DFT results

Q: What does PET-OMAD-S (machine-learned potential) give for MgAgSr₂ (Amm2) (remark: without LO-TO splitting)?
A: The highest optical phonon frequency at Γ is 206 1/cm.

Task: estimate the optB88-vdW result for Sc₂CuLiTe₄ (I4̄2m) (remark: without LO-TO splitting).
Answer: highest optical phonon frequency at Γ 299 1/cm

Task: estimate the PBEsol result for Ga₃P₂Sb (P4̄m2) (remark: without LO-TO splitting).
Answer: highest optical phonon frequency at Γ 355 1/cm
In experiments on Ga3P2Sb (alloy, F-43m), the highest zone-centre phonon is 335 cm⁻¹ (film, Raman scattering).

Q: What does HSE06 give for Cd₂Cs₂SPo₂ (C2/m) (remark: without LO-TO splitting)?
A: The highest optical phonon frequency at Γ is 309 1/cm.